Computed values

Task: estimate the r²SCAN result for BaPtAl3 in I4mm, #107.
Answer: density ρ 6.186 g cm⁻³, mean nearest-neighbor separation 2.731 Å, a-axis lattice constant 4.485 Å, cell length c 11.03 Å and mean first-shell distance at the Al site 2.710 Å

As measured, PdCu (Pm-3m) has a band gap of 0 eV (metallic, no gap).
Q: What does HSE03 give for PdCu in P-6m2, #187?
A: The calculated E_gap is 0.00 eV.